rev-vdW-DF2 gives LaCuTe (space group P-6m2, #187) a frequency of the lowest Γ-point optical mode (negative values denote imaginary frequencies) of -98.42 cm^-1.
PET-OMat-S (machine-learned potential) predicts that Mg2ZnCd3Se6 (space group P1) has a ΔHf of -0.84 eV/atom.
HSE06 gives ordered Si0.4375Ge0.5625 (space group P3m1, #156) a calculated electronic band gap of 0.79 eV.
r2SCAN predicts that wolframite-type indium orthotantalate (+1% biaxial strain in the (001) plane, other dimensions held) (remark: without LO-TO splitting) has a maximum zone-center phonon frequency (no LO-TO splitting) of 801 cm^-1. In the lab, unstrained InTaO4 (P2/c) shows a highest zone-centre phonon of 829 cm⁻¹ (powder, Raman scattering).
PET-OMat-S (machine-learned potential) predicts that ordered In0.8Al0.2As (space group I-4m2, #119) has a frequency of the lowest Γ-point optical mode (negative values denote imaginary frequencies) of 44.22 cm^-1, a mean κ_lat (T = 300 K) of 13.23 W m⁻¹ K⁻¹, a κL (⊥ c, 300 K) of 14.96 W m⁻¹ K⁻¹ and an orientation-averaged phonon thermal conductivity at 300 K for isotopically pure material of 13.25 W m⁻¹ K⁻¹.
DD-RSH-CAM predicts that cubic thorium oxide has a calculated electronic band gap of 7.21 eV. In the lab, ThO2 (Fm-3m) shows a band gap of 5.75 eV.
MACE-MPA-0 (machine-learned potential) gives Ca3Mg3Ge2O2 (space group Fmm2, #42) a bulk modulus of 59 GPa.
HSE06 gives Zn2SbBr (space group I-42d, #122) a calculated smallest valence-to-conduction band gap at the same k-point of 1.840 eV.
PBEsol gives ordered Mg0.5Cd0.5Te0.5S0.5 (space group Pm, #6) (+1.8% shear strain between [001] and [010]) (remark: without LO-TO splitting) a maximum zone-center phonon frequency (no LO-TO splitting) of 336 cm^-1.
MS-B86bl predicts that SrCaRhGa (space group R3m, #160) has a density of states within about 0.2 eV of the Fermi energy of 0.690 states/eV per atom and an average Fermi velocity of 4.592 10⁵ m/s.
r²SCAN+rVV10 predicts that B7NP6 (space group I-4m2, #119) has a hole eff. mass (directional harmonic avg.) of 0.300 m₀.
PET-OMAD-S (machine-learned potential) predicts that TaW (space group P4/nmm, #129) has a shear modulus (VRH average) of 75.70 GPa, a Young's modulus (Voigt–Reuss–Hill average) of 204.4 GPa, a C11 of 335.8 GPa, a C12 of 185.8 GPa, a C13 of 174.1 GPa and a C33 of 307.7 GPa.
MACE-MPA-0 (machine-learned potential) predicts that orthorhombic perovskite MgTiO3 (space group Pnma) has a ΔHf of -3.03 eV/atom. In the lab, MgTiO3 (R-3) shows a formation enthalpy of -1570 kJ/mol, or -3.26 eV/atom (298 K, Kubaschewski's thermochemical tables).
HISS+SOC predicts that Sr5Mg (space group P-62m) (remark: doubtful: the average over energy may be far from the value at the Fermi level itself, and can even change the other way) has a density of states within about 0.2 eV of the Fermi energy of 0.719 states/eV per atom.
MACE-MPA-0 (machine-learned potential) predicts that orthorhombic zinc germanium dinitride (+2.25% biaxial strain in the (001) plane, other dimensions held) has an energy relative to the unstrained structure of 15.24 meV/atom and an avg. in-plane stress (+ = tension) of 8.643 GPa.
PBEsol predicts that ordered Hf0.25Ti0.5Zr0.25N (space group P3m1, #156) (on the lattice of HfTi2MoN4) has a density of states within about 0.2 eV of the Fermi energy of 0.340 states/eV per atom.
PET-OMat-S+D3(BJ) (machine-learned potential) predicts that AuAlS2 (space group Ibam) has a shear modulus (VRH average) of 16.92 GPa, a Young's modulus (Voigt–Reuss–Hill average) of 43.14 GPa, an energy relative to the R-3m phase of 61.34 meV/atom and a ν (Hill average) of 0.275.
HSE06 gives KC (space group Immm) an average volume per atom of 26.4 Å³/atom. In experiments on KC (C2/m), the volume is 32.07 Å³/atom (diffraction).
r2SCAN gives ordered Sc0.5Al0.5N (space group I4_1/amd, #141) an average volume per atom of 10.0 Å³/atom.
vdW-DF-C09 gives ScZr3Ga2 (space group P-4m2, #115) a density of states within about 0.2 eV of the Fermi energy of 0.851 states/eV per atom.
DD-r²SCANH gives ZnN6 (space group P2_1/c, #14) a calculated smallest valence-to-conduction band gap at the same k-point of 7.014 eV.
r2SCAN gives ordered PbS0.5Se0.5 (space group I4_1/amd, #141) (remark: without LO-TO splitting) a maximum zone-center phonon frequency (no LO-TO splitting) of 175 cm^-1.
rev-vdW-DF2 gives silicon monophosphide (space group P-3m1, #164) (+1% biaxial strain in the (0001) plane) an energy relative to the unstrained structure of 2.296 meV/atom and an avg. in-plane stress (+ = tension) of 1.773 GPa.
PBEsol predicts that FrTl2NbS4 (space group I-42m, #121) (+1.6% uniaxial strain along [110]) has an energy relative to the unstrained structure of 0.021 meV/atom and a tension-positive uniaxial stress of 0.020 GPa.
PET-MAD-S 1.6 (machine-learned potential) predicts that Fr2CdTe2 (space group Ibam) has an average volume per atom of 48.0 Å³/atom.
r²SCAN+D3(BJ) predicts that ordered In0.5Ga0.5S0.5Se0.5 (space group R3m, #160) (-2% biaxial strain in the (0001) plane) has a calculated smallest valence-to-conduction band gap at the same k-point of 1.500 eV.
PBEsol gives RbSnAlF6 (space group P1, #1) a CBM effective mass of 1.07 m₀.
AK13 predicts that ordered Cs2AuSb0.5As0.5 (space group Amm2, #38) has a calculated smallest valence-to-conduction band gap at the same k-point of 2.084 eV.
AM05 gives ordered ZnSn0.75Ge0.25N2 (space group P1, #1) (at 5 GPa) a calculated electronic band gap of 0.72 eV.
PET-MAD-S 1.6 (machine-learned potential) gives W3Te4 (space group P6_3/m, #176) (remark: without LO-TO splitting) a maximum zone-center phonon frequency (no LO-TO splitting) of 208 cm^-1.
r2SCAN gives Mn2IrSn (space group F-43m, #216) (remark: not the ground state; without LO-TO splitting) a maximum zone-center phonon frequency (no LO-TO splitting) of 223 cm^-1.
PBEsol gives Ag2SiTe3 (space group Cmc2_1, #36) an average volume per atom of 29.4 Å³/atom.